First-principles data

Formula; Space group; experiment; Functional; Result
Re2O7; P212121; a = 5.448, b = 12.508, c = 15.196 Å (diffraction, on the paper's own axes); rVV10; "unit-cell edge length a 5.489 Å; lattice parameter b 12.532 Å; c-axis lattice parameter 15.173 Å"
rock-salt YS; Fm-3m; a = 5.466 Å (NaCl type); r2SCAN0; unit-cell edge length a 5.508 Å
Ca3Cr2Si3O12; Ia-3d; a = 11.999 Å (garnet, 299 K, X-ray diffraction); optB86b-vdW; unit-cell edge length a 12.022 Å
CrB-type ZrNi; -; a = 3.268, c = 4.101 Å (on the paper's own axes); hybrid DFT (HSE06); "unit-cell edge length a 3.226 Å; lattice parameter b 10.051 Å; c-axis lattice parameter 4.056 Å"